TaCoNi (I4mm) by PET-OMat-S (machine-learned potential) → mean atomic volume 13 Å3/atom
HfWSi2C4 (P3m1) by PET-OMat-S (machine-learned potential) → mean atomic volume 12 Å3/atom
Sr2Ga2Al (C2/m) by r2SCAN → mean atomic volume 27 Å3/atom
Co4Ag4CuRu3 (Cm) by MACE-MPA-0 (machine-learned potential) → mean atomic volume 14 Å3/atom
Li$_3$WO$_3$F$_3$ (R3) by r2SCAN → mean atomic volume 10 Å3/atom
Na$_4$GaI$_5$ (C2/m) by HSE06 → mean atomic volume 35 Å3/atom
Ba3Hf2O7 (I4/mmm) by PBEsol → mean atomic volume 15 Å3/atom
Ca$_2$PtP (Amm2) by PBEsol → mean atomic volume 22 Å3/atom
BaCu$_2$Al (Pmmn) by PET-MAD-S 1.6 (machine-learned potential) → mean atomic volume 23 Å3/atom
NbVNi$_{12}$In$_2$ (I4/mmm) by MACE-MPA-0 (machine-learned potential) → mean atomic volume 12 Å3/atom
Y$_5$IrRhO$_{12}$ (C2) by SevenNet-0 (machine-learned potential) → mean atomic volume 13 Å3/atom
VTc (Pm-3m) by r2SCAN+SOC → mean atomic volume 14 Å3/atom; vs experimental value: volume = 13.84 Å³/atom (diffraction)
zirconium oxide (C2/m) by HSE06 → mean atomic volume 15 Å3/atom; vs experimental value: ZrO2 (P21/c): volume = 11.74 Å³/atom (diffraction)
Ti$_2$FePtSb$_2$ (I$\bar{4}$2d) by MACE-MPA-0 (machine-learned potential) → mean atomic volume 18 Å3/atom
ScAlInTe$_4$ (Imma) by r2SCAN → mean atomic volume 31 Å3/atom
Y4N2Te3 (C2/m) by r2SCAN → mean atomic volume 26 Å3/atom
Mg$_3$Y$_3$CuZn$_2$ (P$\bar{6}$2m) by PET-OMat-S (machine-learned potential) → mean atomic volume 22 Å3/atom
Ta$_3$Nb$_2$VN$_3$ (Cm) by r2SCAN → mean atomic volume 13 Å3/atom
Sr$_3$Al$_2$Ge$_2$ (Immm) by PBEsol → mean atomic volume 27 Å3/atom
AlIn$_2$GaAs$_4$ (P$\bar{4}$2m) by PET-MAD-S 1.6 (machine-learned potential) → mean atomic volume 26 Å3/atom
Hf3TiNb2CoSb2 (Amm2) by r2SCAN+rVV10 → mean atomic volume 19 Å3/atom
Os$_3$O$_6$BrCl$_5$ (Fmm2) by rev-vdW-DF2 (remark: doubtful: it relaxed to a cell whose proportions differ from the given one's by over 8%) → mean atomic volume 19 Å3/atom
DyFeSi (P4/nmm) by PBEsol+U (remark: doubtful: the run may have ended in a false, metastable or unconverged electronic or spin state) → mean atomic volume 18 Å3/atom
Pd7Sn7Pb (Pm) by PBEsol → mean atomic volume 20 Å3/atom